* SrPt4Ag (space group F-43m, cubic), in the CaPt4Ag lattice: WC computed E_g 0.00 eV
* AgGaSSe (space group R3m, rhombohedral): rVV10 formation enthalpy -0.08 eV atom⁻¹
* In2GaP3 (space group P3m1, trigonal): hybrid DFT (HSE06) formation enthalpy -0.35 eV atom⁻¹
* NO2 (space group P-1, triclinic), at 4 GPa: r2SCAN+D3(BJ) (remark: without LO-TO splitting) highest Γ-point phonon frequency 1776 cm⁻¹; vs measured: NO2 (Im-3) at ambient pressure: highest zone-centre phonon 1724 cm⁻¹ (Raman)
* Pd4Si3Ge (space group Pm): SevenNet-0 (machine-learned potential) (remark: doubtful: it relaxed to a cell whose proportions differ from the given one's by over 8%) formation enthalpy -0.53 eV atom⁻¹
* CuBC4N4 (space group P-43m, cubic), uniaxial [001] strain of -4.5%: BLYP strain energy per atom 1.664 meV atom⁻¹, uniaxial stress (tension positive) -0.672 GPa
* Na2CuGaF6 (space group C2/m, monoclinic), in the Ag2CuGaF6 lattice: r2SCAN+D4 lowest zone-centre optic mode frequency (negative when imaginary) 18.66 cm⁻¹, one-third of the trace of the high-frequency dielectric tensor 2.178, directionally averaged long-wavelength refractive index 1.476
* LaGe (space group P21/m, monoclinic): DFT (PBEsol) DOS near E_F (about ±0.4 eV) 0.804 states/eV per atom, ω_max(Γ) of the simulation cell 177.9 cm⁻¹
* Cu2NiPbO4 (space group P2/m, monoclinic), in the Cu2NiSnO4 lattice: DFT (r2SCAN) mean nearest-neighbour distance 1.864 angstrom, average nearest-neighbor distance at the 6-coordinate Pb site 2.161 angstrom
* Ca6S5Te (space group C2/m, monoclinic): PET-OMAD-S (machine-learned potential) bulk modulus 54 GPa
* VWAl (space group Cmcm, orthorhombic): DFT (PBEsol) (remark: without LO-TO splitting) highest Γ-point phonon frequency 405 cm⁻¹
* In2SnSb (space group R3m): DFT (r2SCAN) computed E_g 0.00 eV